crystal; space group; system; theory; remark; result; lab value
C2SiTi; P63mc; on the lattice of HfSiC2; PBEsol; doubtful; "mean electronic relative permittivity 14.79; long-wavelength refractive index (mean over directions) 3.845"; -
SiGe; P-6m2; -; r2SCAN; doubtful; mean electronic relative permittivity 12.77; -
stishovite (SiO2); P42/mnm; at 4 GPa; PBE+D3; -; mean electronic relative permittivity 3.431; SiO2 (amorphous) at ambient pressure: electronic permittivity = 2.1
α-cesium chloride; -; +1% biaxial strain in the (001) plane; LDA; -; mean electronic relative permittivity 3.141; unstrained CsCl (Pm-3m): electronic permittivity = 2.6
Mo2SSe3; P3m1; +0.75% biaxial strain in the (0001) plane; PBE+D3(BJ); doubtful; "mean electronic relative permittivity 14.17; long-wavelength refractive index (mean over directions) 3.764"; -
InAl3O6; R-3; on the lattice of GaAl3O6; r2SCAN+D3(BJ); -; "mean electronic relative permittivity 3.171; long-wavelength refractive index (mean over directions) 1.781; birefringence (extraordinary less ordinary index) -0.074"; -
wurtzite cadmium sulfide; -; +1.6% biaxial strain in the (0001) plane; PBE; doubtful; "mean electronic relative permittivity 6.161; long-wavelength refractive index (mean over directions) 2.482"; unstrained CdS (P63mc): electronic permittivity = 5.23, refractive index = 2.32
BiInS3; R3c; -; r2SCAN; -; "mean electronic relative permittivity 9.541; long-wavelength refractive index (mean over directions) 3.089"; -
Hf2KLaO6; Amm2; -; r2SCAN; -; "mean electronic relative permittivity 4.226; long-wavelength refractive index (mean over directions) 2.056"; -
SSeW; Pm; -3.6% biaxial strain in the (001) plane; PBE+D3(BJ); doubtful; "mean electronic relative permittivity 12.57; long-wavelength refractive index (mean over directions) 3.545"; -
Al5P4As; I-4; -; PBE; -; "mean electronic relative permittivity 8.382; long-wavelength refractive index (mean over directions) 2.895"; -
MgO2Zn; P3m1; +3% biaxial strain in the (0001) plane; r2SCAN; -; "mean electronic relative permittivity 3.539; long-wavelength refractive index (mean over directions) 1.881"; -